Simulation summary

Compound	Space group	System	measured	Functional	Remark	Result
tetragonal Br2Na4O	I4/mmm, No. 139	-	-	r2SCAN+rVV10	-	enthalpy of formation -1.6 eV per atom
Cd4BeS5	I-4	neutral Cd vacancy, Cd-rich	-	r2SCAN+rVV10	-	defect formation energy 4.0 eV
cubic Al2NNiTi3	Fd-3m, No. 227	-	-	r2SCAN meta-GGA	-	rigidity modulus 135 GPa; modulus of elasticity in tension 323 GPa
orthorhombic Ga9Gd3Ni2	Immm, No. 71	-	-	r2SCAN meta-GGA	the magnetic order is undecided	total magnetic moment per atom 0.0 μ_B/atom
cubic MgTe	F-43m, No. 216	arsenic substitutional on tellurium (As_Te)	-	the study of a defect in DD-RSH-CAM (with r2SCAN+rVV10's lattice and size correction)	-	EC − ED (DD-RSH-CAM) 3.22 eV; defect acceptor level above the VBM (DD-RSH-CAM) 1.19 eV; deepest defect level from the nearest band edge (DD-RSH-CAM) 1.19 eV
rhombohedral AlSiTe	R-3m, No. 166	-	-	HSE06 hybrid DFT	-	calculated smallest valence-to-conduction band separation at the same k-point 1.98 eV; calculated fundamental gap including spin–orbit effects 1.61 eV
(112)-oriented tetragonal Ga5PdTh surface	P4/mmm, No. 123	-	-	r2SCAN meta-GGA	on (112), nearest to Ga and Th	dissociation barrier of adsorbed H2S (r2SCAN) 0.20 eV; adsorption energy ΔE_ads of H2S dissociated into neighboring fragments, calculated with r2SCAN -1.15 eV; DFT-r2SCAN transition-state energy for bond cleavage in H2S -0.449 eV
orthorhombic Dy3NSe3	Pnma, No. 62	-	-	r2SCAN+D4	-	B0 68 GPa
monoclinic Br6SeSn4	Cm, No. 8	-	-	r2SCAN+rVV10	-	total magnetic moment per atom 0.0 μ_B/atom
rhombohedral BO3Tl	R-3c, No. 167	-	-	r2SCAN+rVV10	-	enthalpy of formation -1.7 eV per atom
Nowotny–Juza CdLiP	-	-	-	r2SCAN meta-GGA	-	enthalpy of formation -0.6 eV per atom
tetragonal Ag2CdGeSe4	I-4, No. 82	-	-	HSE06 hybrid DFT	-	average volume per atom 27 A^3/atom
wurtzite-stannite CdCu2Se4Si	-	-	-	r2SCAN+rVV10	-	volumetric mass density 5.48 g/cc; ΔE vs. competing phases -1 meV atom⁻¹; cohesion energy 3.61 eV per atom
tetragonal Cl40SnTl24Zn7	I-4m2, No. 119	-	-	HSEsol	-	calculated band gap Eg 3.2 eV
monoclinic Cl4Gd2S	C2/c, No. 15	-	-	PBEsol, at the ground state's structure	-	estimated EC − E_5d(Ce³⁺) 0.78 eV
rhombohedral Ba3O9Y4	R-3, No. 148	-	Ba3O9Y4 (R3): band gap 5.59 eV (powder, diffuse reflectance)	HSE06 hybrid DFT	-	calculated smallest valence-to-conduction band separation at the same k-point 5.06 eV